Computed values

DFT-r2SCAN gives Hf3 Ta1 Zn2 [P4/mmm, no. 123] (remark: metallic, and in good metals electrons carry most of the heat) a bulk over shear modulus of 2.94, a longitudinal sound speed of 3.88 km/s, a transverse sound speed of 1.88 km/s, a mean sound speed of 2.11 km/s, a Debye temperature of 237 K and a minimum lattice thermal conductivity of 0.60 W/(m K).

DFT-r2SCAN gives Hg<sub>2</sub>P<sub>2</sub>O<sub>7</sub>·2H<sub>2</sub>O [P-1, no. 2] a bulk over shear modulus of 2.18, a longitudinal sound speed of 3.53 km/s, a transverse sound speed of 1.88 km/s, a mean sound speed of 2.10 km/s, a Debye temperature of 280 K and a minimum lattice thermal conductivity of 0.81 W/(m K).

DFT-r2SCAN predicts that Ca2 Ge1 Pt1 Si2 [Fmmm, no. 69] (remark: metallic, and in good metals electrons carry most of the heat) has a bulk over shear modulus of 1.61, a longitudinal sound speed of 5.16 km/s, a transverse sound speed of 3.01 km/s, a mean sound speed of 3.34 km/s, a Debye temperature of 359 K and a minimum lattice thermal conductivity of 0.81 W/(m K).

DFT-r2SCAN predicts that Ca1 Ir1 Pd1 Si2 [I-4m2, no. 119] (remark: metallic, and in good metals electrons carry most of the heat) has a bulk over shear modulus of 2.08, a longitudinal sound speed of 5.19 km/s, a transverse sound speed of 2.81 km/s, a mean sound speed of 3.13 km/s, a Debye temperature of 363 K and a minimum lattice thermal conductivity of 0.91 W/(m K).

DFT-r2SCAN predicts that Cu1 Nb1 Pt2 [Pmmn, no. 59] (remark: metallic, and in good metals electrons carry most of the heat) has a bulk over shear modulus of 2.78, a longitudinal sound speed of 4.84 km/s, a transverse sound speed of 2.39 km/s, a mean sound speed of 2.68 km/s, a Debye temperature of 324 K and a minimum lattice thermal conductivity of 0.88 W/(m K).

DFT-r2SCAN gives Fe1 Ga1 Rh1 V1 [F-43m, no. 216] (remark: metallic, and in good metals electrons carry most of the heat) a bulk over shear modulus of 2.55, a longitudinal sound speed of 5.78 km/s, a transverse sound speed of 2.93 km/s, a mean sound speed of 3.29 km/s, a Debye temperature of 416 K and a minimum lattice thermal conductivity of 1.2 W/(m K).

DFT-r2SCAN gives spinel Cu<sub>2</sub>GeO<sub>4</sub> a bulk over shear modulus of 1.96, a longitudinal sound speed of 5.60 km/s, a transverse sound speed of 3.09 km/s, a mean sound speed of 3.44 km/s, a Debye temperature of 464 K and a minimum lattice thermal conductivity of 1.3 W/(m K).

r²SCAN+rVV10 gives CuInTe<sub>2</sub> (copper indium telluride) [Pmn2<sub>1</sub>, no. 31] a bulk over shear modulus of 2.48, a longitudinal sound speed of 3.57 km/s, a transverse sound speed of 1.83 km/s, a mean sound speed of 2.05 km/s, a Debye temperature of 196 K and a minimum lattice thermal conductivity of 0.42 W/(m K). Measurements on CuInTe2 (I-42d) find a longitudinal speed of sound of 3.52 km/s (at room temperature, by ultrasonic pulse-echo, on a polycrystal), a transverse speed of sound of 1.85 km/s (at room temperature, by ultrasonic pulse-echo, on a polycrystal) and a mean speed of sound of 2.072 km/s (polycrystal, 295 K, Debye average of ultrasonic pulse-echo speeds). Measurements on CuInTe2 (chalcopyrite, I-42d) find a Debye temperature of 191 K (calorimetric, 0 K value, low-temperature specific heat).